Simulation summary

Experimentally, Sr2CuTeO6 (I4/m) has an ordered moment of 0.69 μB (tetragonal double perovskite, powder, for Cu, 1.5 K, neutron diffraction). Within r2SCAN, Sr2CuTeO6 (I4/m) is found to have a largest local spin magnetic moment μ_spin of 0.681 μB.

tetragonal VMo₄Si₃ (I4/mcm) was studied in PBE, where its largest local spin magnetic moment μ_spin equals 0.000 μB.

rhombohedral Bi₂FeAlO₆ (R3) (+1.5% (0001) biaxial strain) was studied in PBE, where its largest local spin magnetic moment μ_spin equals 3.952 μB, its strain energy per atom equals 4.880 meV atom⁻¹ and its mean in-plane stress (negative in compression) equals 4.477 GPa.

Within PBE, LiMn2S4 (I41/amd) (on the lattice of LiMn2Se4) is found to have a largest local spin magnetic moment μ_spin of 3.543 μB.

cubic MgNi₃Ir₄O₁₂ (Im3̄) was studied in r2SCAN, where its largest local spin magnetic moment μ_spin equals 1.650 μB.

ZnCoF4 (Cmmm) was studied in PBEsol, where its largest local spin magnetic moment μ_spin equals 2.617 μB.

Within PBEsol, monoclinic NaCoZr₂F₁₁ (C2/m) is found to have a largest local spin magnetic moment μ_spin of 2.565 μB.

tetragonal MnHg₂S₃ (I4̄m2) was studied in PBE, where its largest local spin magnetic moment μ_spin equals 4.436 μB.